DFT results

monoclinic lanthanum yttrium tantalum oxide (LaYTa2O8) (C2, No. 5), (001) plane strained biaxially by +0.75%
functional: SevenNet-0 (machine-learned potential)
energy relative to the unstrained structure: 0.837 meV atom⁻¹
average in-plane stress (σxx + σyy)/2 (tensile > 0): 1.283 GPa

trigonal InAlNSb (P3m1, No. 156)
functional: GGA-PBEsol
cell parameter a: 3.874 angstrom
unit-cell parameter c: 6.554 angstrom
mass per unit volume: 5.410 g/cc
nearest-neighbor distance averaged over all atoms: 2.155 angstrom

HfTi2TaO8 (Pmmm)
functional: SevenNet-l3i5 (machine-learned potential)
remark: without LO-TO splitting
highest phonon wavenumber at q = 0 (without LO–TO splitting): 766 cm^-1

orthorhombic indium gallium aluminum phosphide (In2GaAlP4) (Pmm2, No. 25)
functional: DFT-LDA
computed electronic band gap: 1.0 eV
observed: Al0.25Ga0.25In0.5P (alloy, F-43m): band gap = 2.25 eV (disordered alloy, at direct-indirect crossover composition)

tetragonal europium ruthenium gallium arsenide (EuRu2GaAs) (I4mm, No. 107)
functional: MACE-MPA-0 (machine-learned potential)
G_VRH: 47.71 GPa
Young's modulus (Voigt–Reuss–Hill average): 122.5 GPa
elastic stiffness constant C11: 148.5 GPa
elastic stiffness constant C12: 67.78 GPa
elastic stiffness constant C13: 69.09 GPa
elastic stiffness constant C33: 141.6 GPa

Al4P3As (Pm)
functional: PET-OMat-S (machine-learned potential)
G_VRH: 44.75 GPa
Young's modulus (Voigt–Reuss–Hill average): 112.9 GPa
highest Gamma-point phonon wavenumber of the calculated cell: 431.7 cm^-1
ΔE vs. Amm2 order: -0.681 meV atom⁻¹

tetragonal strontium rhodium oxide (Sr2RhO4) (I4/mmm, No. 139), at 10 GPa
functional: GGA-PBE
total magnetic moment per atom: 0.1 μB/atom

SnWO5 (Pmc21), +1.6% biaxial strain in the (100) plane
functional: MACE-MPA-0 (machine-learned potential)
remark: doubtful: it relaxed to a cell whose proportions differ from the given one's by over 8%
average in-plane stress (σxx + σyy)/2 (tensile > 0): 1.145 GPa

In2GaAlSbAs3 (Pmm2)
functional: GGA-PBEsol
computed electronic band gap: 0.2 eV

tetragonal cobalt copper antimonide (Co3Cu3Sb2) (P-4m2, No. 115)
functional: r2SCAN meta-GGA
remark: doubtful
volume: 14 A^3/atom

cubic K2TeBr6
functional: PBE0@PBE
computed electronic band gap: 3.2 eV
observed: K2TeBr6 (P21/c): optical gap = 2.17 eV (optical)

tetragonal vanadium molybdenum carbide (VMoC2) (P4/mmm, No. 123), at the lattice parameters of VNbC2
functional: GGA-PBE
compression modulus: 258 GPa

monoclinic Ge3Si3N8 (Cc, No. 9), (100) plane strained biaxially by +2%
functional: optB86b-vdW
CBM effective mass: 0.36 m0

monoclinic indium gallium aluminum arsenide (InGa2Al2As5) (Cm, No. 8)
functional: r2SCAN meta-GGA
minimum first-shell coordination distance d_min of Ga: 2.446 angstrom
d_max from Ga to its first coordination shell: 2.475 angstrom

trigonal Cd4GeSiO8 (P3m1, No. 156)
functional: PBE0@PBE
computed electronic band gap: 3.4 eV

Mg3CdZn2O6 (P3m1)
functional: GGA-PBE
volume: 13 A^3/atom